Computed values

Q: What does DFT (PBEsol) give for a (001) slab of CsTl₂NbTe₄ (I4̄2m, tetragonal) (18.0 Å film)?
A: The γ_surf is 0.10 J m-2.

Task: estimate the hybrid DFT (HSE06) result for Li₂BF₅ (I4₁/amd, tetragonal).
Answer: calculated largest gap near E_F 10.09 eV and calculated energy of the lowest unoccupied state relative to the highest occupied state 10.09 eV

Task: estimate the r²SCAN+rVV10 result for ZrReS4 (C2/m).
Answer: mean density of states in a window of roughly ±0.4 eV centred on E_F 0.399 states/eV per atom

Q: What does DFT (PBEsol) give for a film with its surfaces parallel to the (110) planes of Sc₂PtSn (about 9 Å thick (on the ordered crystal's own axes), with Zr for the outermost Sc)?
A: The mean density of states in a window of roughly ±0.2 eV centred on E_F is 0.938 states/eV per atom.

Q: What does DFT-LDA give for a (100) slab of Zr₂AuGe₂ (P4/mbm, tetragonal) (13.6 Å film)?
A: The γ_surf is 1.87 J m-2.

Q: What does hybrid DFT (HSE06) give for a (010) slab of Ag₅SnSe₆ (C2/m, monoclinic) (11.6 Å film)?
A: The calculated E_gap is 0.00 eV.

Q: What does DFT-LDA give for InGa₂AlAs₄ (Pmm2, orthorhombic)?
A: The calculated largest gap near E_F is 0.293 eV and the calculated energy of the lowest unoccupied state relative to the highest occupied state is 0.293 eV.

Q: What does HISS give for a (112̄0) slab of ordered Hg₀.₆Zn₀.₄Te (R3m, rhombohedral) (9.0 Å film) (remark: doubtful: it includes the strain energy of another functional's geometry)?
A: The γ_surf is 0.19 J m-2.

Q: What does r²SCAN+rVV10 give for NiAg₂Cu₅ (Pmmm, orthorhombic)?
A: The mean density of states in a window of roughly ±0.4 eV centred on E_F is 0.411 states/eV per atom.

Task: estimate the MS-B86bl result for Ta₆FeGa₂ (P6̄2m, hexagonal).
Answer: mean density of states in a window of roughly ±0.4 eV centred on E_F 0.603 states/eV per atom

Q: What does DFT-LDA give for Bi substituting for In (4-fold site) in In3S4 (I41/amd) (1 in 12)?
A: The mean density of states in a window of roughly ±0.4 eV centred on E_F is 0.295 states/eV per atom.

Q: What does DFT (PBEsol) give for a (110) slab of B2 neptunium monotelluride (13.1 Å film)?
A: The magnetic moment is 2.42 μ_B/atom.

Task: estimate the DFT (PBEsol) result for the (110) surface of ScZr4Ru5 (P4/mmm) (6.8 Å film).
Answer: calculated E_gap 0.00 eV

Task: estimate the DFT (r2SCAN) result for Bi substituting for Sn (next to 1 Ge and 3 Sn) in Sn5Ge4Si3 (Cm) (1 in 15).
Answer: unit-cell edge length a 15.78 angstrom, unit-cell parameter b 4.226 angstrom, unit cell dimension c 10.15 angstrom, average distance from the dopant site to its 4 nearest neighbors 2.806 angstrom and relative change in volume per atom 0.774 %

Q: What does HSE06+D3(BJ) give for Bi substituting for Ga (BiGa) (site 1 of 2) in ε-gallium monoselenide (6.25% Bi)?
A: The calculated largest gap near E_F is 1.263 eV and the calculated energy of the lowest unoccupied state relative to the highest occupied state is 1.263 eV.
Measurements on undoped GaSe (P-6m2) find a band gap of 2.0 eV (300 K).

Q: What does PBEsol+DMFT give for V3C (Cmcm)?
A: The largest lasting magnetic moment of any d shell in the paramagnetic regime is 0.126 Bohr magnetons and the largest instantaneous d-electron local moment is 1.822 Bohr magnetons.

Task: estimate the hybrid DFT (HSE06) result for a (100) slab of HfZr₂Ga₂ (P4/mbm, tetragonal) (10.8 Å film).
Answer: work function Φ 3.81 eV

Q: What does HSEsol give for a (001) slab of PtPd₄Cu₄ (I4/mmm, tetragonal) (3.7 Å film)?
A: The calculated E_gap is 0.00 eV.

Task: estimate the DFT (PBEsol) result for the (10-10) surface of Na2ThF6 (P321) (5.2 Å film).
Answer: E_vac − E_CBM 1.29 eV

Task: estimate the hybrid DFT (HSE06) result for a (010) slab of LaPdCuSn₂ (P2₁/m, monoclinic) (11.1 Å film).
Answer: work function Φ 4.02 eV

Task: estimate the DFT (PBEsol) result for Cr substituting for Si (CrSi) in reidite (zirconium(IV) silicate) (1 in 8).
Answer: net spin magnetisation per cell 2 Bohr magnetons and maximum local spin moment 1.523 Bohr magnetons

Task: estimate the HSEsol result for a (110) slab of WCu₄Al₃ (P4/mmm, tetragonal) (7.8 Å film) (remark: doubtful).
Answer: work function Φ 4.53 eV

Task: estimate the MACE-MPA-0 (machine-learned potential) result for ordered Zr₀.₂₅Ti₀.₇₅Se₃ (Cm, monoclinic) (remark: doubtful: it includes the strain energy of another functional's geometry).
Answer: formation energy from the elements -0.87 eV per atom

Task: estimate the DFT (r2SCAN) result for Ba₂MoWO₆ (Fm3̄m, cubic).
Answer: magnetic moment 0.20 μ_B/atom

Q: What does PET-OMAD-S+D3(BJ) (machine-learned potential) give for Ir₂Te₃ (Pbcn, orthorhombic)?
A: The Debye temperature (elastic) is 274.1 K.

Q: What does DFT (PBEsol) give for neutral antisite Sc on the Pd sublattice (ScPd) (site 2 of 2) in ScHfPd₆ (P6₃/mmc, hexagonal) (32-atom cell)?
A: The mean density of states in a window of roughly ±0.4 eV centred on E_F is 0.329 states/eV per atom.

Q: What does DFT-LDA give for Pb4S3Se (Cmmm)?
A: The calculated largest gap near E_F is 0.216 eV and the calculated energy of the lowest unoccupied state relative to the highest occupied state is 0.216 eV.

Task: estimate the DFT (PBEsol) result for the (001) surface of BaSr2Pd (Cmcm) (10.4 Å film).
Answer: γ_surf 0.40 J m-2

Q: What does DFT (PBEsol) give for Fe₄RhNi₃ (Pmma, orthorhombic)?
A: The mean density of states in a window of roughly ±0.4 eV centred on E_F is 1.141 states/eV per atom, the spin polarisation of the electronic states near the Fermi level is -8.76 % and the maximum local spin moment is 2.588 Bohr magnetons.

Q: What does DFT (PBEsol) give for a (100) slab of ZrTi₂GeO₈ (Cmm2, orthorhombic) (9.7 Å film)?
A: The γ_surf is 0.87 J m-2.

Q: What does DFT (r2SCAN) give for neutral antisite Fe on the Mo sublattice (FeMo) in CsFeMo₂O₈ (P3̄, trigonal) (36-atom cell, from the pure elements) (remark: not the ground state)?
A: The formation energy is 5.55 eV.

Task: estimate the DFT (PBEsol) result for Rh substituting for Sr (RhSr) (4-fold site) in SrHfO₃ (strontium hafnium oxide) (Cmcm, orthorhombic) (1 in 8).
Answer: net spin magnetisation per cell 3 Bohr magnetons and maximum local spin moment 2.040 Bohr magnetons